DFT results

| Formula | Space group | System | measured | Functional | Result |
|---|---|---|---|---|---|
| HfMo3N4 | C2/m | - | - | DFT-PBEsol | density of states within about 0.2 eV of the Fermi energy 0.369 states/eV per atom |
| Ru4CoNi3 | Imm2 | at 5 GPa | - | DFT-PBEsol | cell volume per atom 11.8 Å³ per atom |
| Zr3AlS | Cmcm | - | - | DFT-PBEsol | formation enthalpy -0.95 eV/atom |
| delafossite ScCuO2 | R-3m | - | optical gap = 3.88 eV (3-layer polytype, powder, UV-vis absorption spectra) | DFT (LDA) | calculated band-gap energy 2.22 eV |